hybrid DFT (HSE06) run on Pd3Au2AgPb2 (space group Amm2) (remark: doubtful: it includes the strain energy of another functional's geometry) finished: heat of formation = -0.20 eV per atom
DFT (PBEsol) run on orthorhombic Na2TlInCl4 (space group Imma), on the lattice of Na2TlInBr4 finished: theoretical minimum vertical band gap = 3.174 eV
r2SCAN+SOC run on Zr6CN4O (space group C2) finished: mean density of states in a window of roughly ±0.4 eV centred on EF = 0.292 states/eV per atom
DFT-LDA run on hexagonal YIrAl (space group P-62m) finished: V/N = 18.3 Å^3/atom
DFT (r2SCAN) run on cubic La3Cu3Sb4 (space group I-43d), +1.5% biaxial strain in the (110) plane, other dimensions held finished: theoretical minimum vertical band gap = 0.375 eV
MACE-MPA-0 (machine-learned potential) run on tetragonal Ca5Ga4Sn (space group P4/mmm) (remark: without LO-TO splitting) finished: highest Γ-point phonon frequency = 172 cm⁻¹
HSE12s+SOC run on cubic GaSnBi2 (space group Fm-3m) finished: theoretical VBM–CBM gap = 0.00 eV
DFT (r2SCAN) run on tetragonal Mn4NiAl5 (space group P4/mmm), +2% biaxial strain in the (100) plane, other dimensions held finished: mean NN distance = 2.625 Å, d_min(Al–first shell) = 2.497 Å, longest Al bond length in the first coordination shell = 2.791 Å
DFT (PBEsol) run on rhombohedral LiAuF2 (space group R-3m) finished: elastic stiffness c13 = 38.13 GPa, elastic stiffness c33 = 225.9 GPa, elastic stiffness c44 = 8.24 GPa, polycrystalline Poisson's ratio ν (Hill average) = 0.351
DFT (r2SCAN) run on orthorhombic Cu2CdGeS2Te2 (space group Ama2), +0.8% biaxial strain in the (100) plane finished: unit-cell edge length a = 7.979 Å, lattice constant b = 8.382 Å, lattice parameter c = 11.61 Å, mass per unit volume = 5.402 g/cm3, mean NN distance = 2.430 Å, d_min(Ge–first shell) = 2.335 Å
PET-OMat-S (machine-learned potential) run on tetragonal TiHg (space group P4/nmm) finished: V/N = 19.1 Å^3/atom; vs experiment: TiHg (P4/mmm): volume 18.29 Å³/atom (diffraction)
revTPSS run on tetragonal Li4OBr2 (space group I4/mmm), +2% biaxial strain in the (110) plane, other dimensions held finished: CBM effective mass = 0.42 m_0
DFT (r2SCAN) run on Sc2MnCuGa4 (space group Amm2) finished: theoretical VBM–CBM gap = 0.00 eV
DFT (PBEsol) run on tetragonal AgIn3As2S2 (space group P-4m2) finished: V/N = 25.9 Å^3/atom
MACE-MPA-0 (machine-learned potential) run on tetragonal FeAu8 (space group I4/mmm) finished: bulk modulus B0 = 132 GPa
DFT (r2SCAN) run on TiGe (space group P63/mmc) finished: lowest Γ-point phonon frequency excluding acoustic modes (imaginary reported as negative) = 116.7 cm⁻¹
DFT (PBEsol) run on tetragonal CuAlO2 (space group I-42d) finished: mean density of states in a window of roughly ±0.2 eV centred on EF = 0.528 states/eV per atom
hybrid DFT (HSE06) run on cubic Be6CdHgSe8 (space group F-43m), on the lattice of Be6CdHgS8 finished: theoretical minimum vertical band gap = 3.043 eV, median energy of optical excitations = 7.470 eV
DFT (PBEsol) run on tetragonal FeIr3Ga2 (space group P4/mmm), +1% biaxial strain in the (110) plane finished: relative change in the (110) interplanar spacing = -0.938 %
DFT-LDA run on monoclinic Ba3SrMn2O6 (space group C2) finished: magnetic moment = 0.57 μB per atom
DFT (PBEsol) run on tetragonal Eu3MgPt4 (space group P4/mmm) finished: lowest Γ-point phonon frequency excluding acoustic modes (imaginary reported as negative) = 39.36 cm⁻¹
DFT (PBEsol) run on La2Pt2Pd2P3 (space group I-4m2) finished: V/N = 18.4 Å^3/atom
GAM run on cubic WRh3 (space group Pm-3m) finished: V/N = 14.4 Å^3/atom; vs experiment: WRh3 (P63/mmc): volume 14.00 Å³/atom (diffraction)
PBEsol+DMFT run on orthorhombic Ca2RuO4 (space group Cmce), at 16 GPa finished: largest persistent d-electron local moment in the paramagnet = 1.022 μB, highest instantaneous on-site magnetic moment of the d electrons = 1.763 μB, m*/m_band = 2.607
CHGNet 0.3.0 (machine-learned potential) run on infinite-layer PrNiO2 finished: V/N = 12.9 Å^3/atom
DFT (PBEsol) run on trigonal Sn2BO3Br (space group P321) finished: bulk modulus B0 = 37 GPa
hybrid DFT (HSE06) run on SrCo3 (space group R-3m) finished: magnetic moment = 1.30 μB per atom
PET-OMAD-S (machine-learned potential) run on AgZnAlSe3 (space group Cm), Cm order with 57% unlike pairs finished: heat of formation = -0.58 eV per atom
SevenNet-0 (machine-learned potential) run on Ba3SiO (space group Pm-3m) finished: V/N = 32.6 Å^3/atom
rev-vdW-DF2 run on trigonal AgSnGaF6 (space group P3), +1.5% biaxial strain in the (0001) plane, other dimensions held finished: E(ε) − E(0) = 1.230 meV per atom, average in-plane stress (tensile positive) = 1.441 GPa
hybrid DFT (HSE06) run on Ta2CoIrSi2 (space group P-4m2) finished: heat of formation = -0.72 eV per atom
GFN1-xTB (tight binding) run on rhombohedral SnGe8C (space group R3m) (remark: doubtful: the k-mesh, or the interpolation on it, may be too coarse) finished: mean density of states in a window of roughly ±0.2 eV centred on EF = 0.181 states/eV per atom